First-principles data

We ran r2SCAN+U on orthorhombic RbBaCrO$_4$ (space group Pnma, No. 62) and found that its hole effective density of states (Nv) at 300 K is 1e+20 cm^-3, its energy offset ΔE to the next same-spin valence band is 0.00 eV and its energy separation between the spin-up and spin-down valence-band maxima is 2.51 eV. When monoclinic magnesium dititanate (space group P2$_1$, No. 4) is calculated with r2SCAN, the stiffness coefficient c$_{44}$ is 92.9 GPa, the stiffness coefficient c$_{55}$ is 62.9 GPa, the stiffness coefficient c$_{66}$ is 82.5 GPa, the stiffness coefficient c$_{15}$ is -8.1 GPa, the stiffness coefficient c$_{25}$ is 9.3 GPa and the stiffness coefficient c$_{35}$ is 18.0 GPa. When Li2CdSn (space group Fm-3m) is calculated with r2SCAN, the optical absorption per unit volume of a small spherical particle in water between 400 and 700 nm is 8.9 μm²/μm³ and the optical absorption per unit volume of a small spherical particle in water between 700 and 1350 nm is 5.6 μm²/μm³. We ran r2SCAN+rVV10 on Tc2O5F4 (space group P21/c) and found that its electron effective mass m* is 21.00 m_0. We ran r2SCAN+U on calcite-type nickelous carbonate and found that its volume is 9.0 Å^3/atom. Measurements on NiCO3 (R-3c) find a volume of 9.05 Å³/atom (diffraction). We ran r2SCAN on Rb2Mg3NbF12 (space group R-3m) and found that its m(Nb) is 0.48 μ_B. We ran r2SCAN+rVV10 on triclinic SbCl$_2$F$_5$ (space group P$\bar{1}$, No. 2) and found that its m*$_{DOS}$ (electrons) is 2.3 m_0, its effective density of states in the conduction band at 300 K is 8.8e+19 cm^-3, its E$_{CB2}$ − E$_{CB1}$ is 1.43 eV, its hole effective mass is 35 m_0, its hole DOS effective mass is 27 m_0 and its hole effective density of states (Nv) at 300 K is 3.4e+21 cm^-3. We ran HSE06 on monoclinic Tl$_2$BiPuS$_4$ (space group P2/m, No. 10) and found that its calculated minimum vertical gap between the valence and conduction bands is 1.60 eV. When Ti6IrN (space group P-1) is calculated with r2SCAN, the bulk modulus B$_0$ is 158 GPa. When Fr2LiAmBr6 (space group Fm-3m) is calculated with r2SCAN+rVV10, the onset of opposite-spin states below the top of the valence band is 0.88 eV and the energy separation between the spin-up and spin-down conduction band minima is 2.68 eV. When orthorhombic ZrMo (space group Imma, No. 74) is calculated with r2SCAN, the average net Bader charge per Zr atom is 1.03 e and the average net Bader charge per Mo atom is -1.03 e. We ran r2SCAN+rVV10 on monoclinic Rb$_3$DyBi$_2$S$_6$ (space group C2/m, No. 12) and found that its n(Rb 4p) per atom summed over filled states is 6.0, its occupied Rb 4p band centre relative to the VBM is -10.43 eV, its n(Dy 5d) per atom summed over filled states is 1.8, its n(Bi 6s) per atom summed over filled states is 2.0, its occupied Bi 6s band centre relative to the VBM is -9.50 eV and its n(Bi 6p) per atom summed over filled states is 2.1. We ran r2SCAN on orthorhombic Ca$_2$IrPtSn$_4$ (space group Amm2, No. 38) and found that its average interband dielectric loss factor ε″ over the 800–2500 nm band is 24. We ran r2SCAN on tetragonal TiNi$_6$In (space group P4/mmm, No. 123) and found that its Fermi-level density of states is 0.64 per eV per atom. When PbCuF5 (space group C2/c) is calculated with r2SCAN shifted to the HSE06 gap, the calculated blueshift of the absorption onset from the bandgap is 0.00 eV, the photon energy at which the direct absorption coefficient reaches 10 μm⁻¹ is 1.86 eV, the direct contribution to the absorption coefficient at 589 nm is 46 per μm and the ideal PCE at 0.5 μm absorber thickness (direct transitions only) is 32.1 %. We ran r2SCAN on monoclinic Ca$_2$Ir$_2$In$_3$Al (space group Cm, No. 8) and found that its orbital-resolved DOS at E$_F$ for Ca 3d (eV⁻¹ per Ca atom) is 0.30, its orbital-resolved DOS at E$_F$ for Ir 5d (eV⁻¹ per Ir atom) is 0.46, its orbital-resolved DOS at E$_F$ for In 5s (eV⁻¹ per In atom) is 0.060, its orbital-resolved DOS at E$_F$ for In 5p (eV⁻¹ per In atom) is 0.47 and its orbital-resolved DOS at E$_F$ for Al 3p (eV⁻¹ per Al atom) is 0.42.